Rb5LiNiSi2O8 (C2/c): theory against experiment

Volume. Calculations give 17.52 Å³/atom with r2SCAN+U. In the lab it is 17.51 Å³/atom (diffraction).